{"formula": "CaBi₂Sb₂O₉", "sg": "Fmm2, orthorhombic", "xc": "r²SCAN, averaged at 300 K", "mean hole effective mass mh* [m_e]": 2.64}
{"formula": "KInS₂", "sg": "C2/c, monoclinic", "xc": "r²SCAN+rVV10", "cell volume per atom [Å³/atom]": 27.7, "experiment": "volume 27.91 Å³/atom (diffraction)"}
{"formula": "Ba2HfNbO6", "sg": "P4/mmm", "xc": "r²SCAN+rVV10", "maximum on-site magnetic moment [μ_B]": 0.40, "spontaneous magnetization [T]": 0.08, "magnitude of the spin polarisation of the Fermi-level density of states [%]": 51, "energy advantage of parallel spin alignment over the best alternative arrangement [meV per magnetic atom]": 25}
{"formula": "BaCu2S2", "sg": "I4/mmm", "xc": "r²SCAN, Reuss's bound at 300 K", "BR (300 K, r2SCAN) [GPa]": 65.8}
{"formula": "MgZrO₃", "sg": "R3c, rhombohedral", "case": "temperature: 300", "xc": "Boltzmann equation in r²SCAN", "orientationally averaged κ_lat at 300 K from r2SCAN [W m⁻¹ K⁻¹]": 10.6, "smallest principal value of the lattice thermal conductivity tensor at 300 K from the Boltzmann transport equation with r²SCAN [W m⁻¹ K⁻¹]": 10.33, "ratio of maximum to minimum directional lattice thermal conductivity at 300 K from the Boltzmann transport equation with the r2SCAN functional": 1.09, "mean relative phonon linewidth at 300 K (BTE, r2SCAN) [%]": 1.5, "fraction of the phonon thermal conductivity carried by interband tunneling at 300 K (r2SCAN BTE) [%]": 4}
{"formula": "SrSb", "sg": "Fm3̄m, cubic", "xc": "LDA", "cell volume per atom [Å³/atom]": 34.9}
{"formula": "KAg", "sg": "Fm3̄m, cubic", "xc": "r²SCAN+rVV10", "cell volume per atom [Å³/atom]": 39.4}
{"formula": "Cs₆PtTe₂", "sg": "P6̄2m, hexagonal", "xc": "r²SCAN+rVV10", "formation energy [eV atom⁻¹]": -0.86}
{"formula": "BaPt2Cd2", "sg": "I4/mmm", "case": "wavelength: 633, thickness: 10", "xc": "PBEsol", "minimum principal-axis plasma energy ħω_p,min [eV]": 4.13, "plasma frequency anisotropy ωp,mid/ωp,max along the principal axes": 0.84, "optical reflectivity at a wavelength of 633 nm [%]": 53, "plasmonic FOM (−Re ε/Im ε) at 633 nm": 0.00, "L* colour parameter": 77, "a* (redness/greenness)": 1}
{"formula": "LuGaS2", "sg": "R3m", "xc": "r2SCAN", "calculated energy band gap [eV]": 1.35}
{"formula": "CsAu3", "sg": "R-3", "xc": "r2SCAN", "ρ_calc [g/cm^3]": 9.18, "E_compound − E_competing phases [meV per atom]": 71, "cohesive energy [eV atom⁻¹]": 2.94, "Fermi-level density of states [per eV per atom]": 0.21}
{"formula": "RbCl₃", "sg": "Pa3̄, cubic", "xc": "r²SCAN+rVV10", "calculated smallest valence-to-conduction band separation at the same k-point [eV]": 3.00}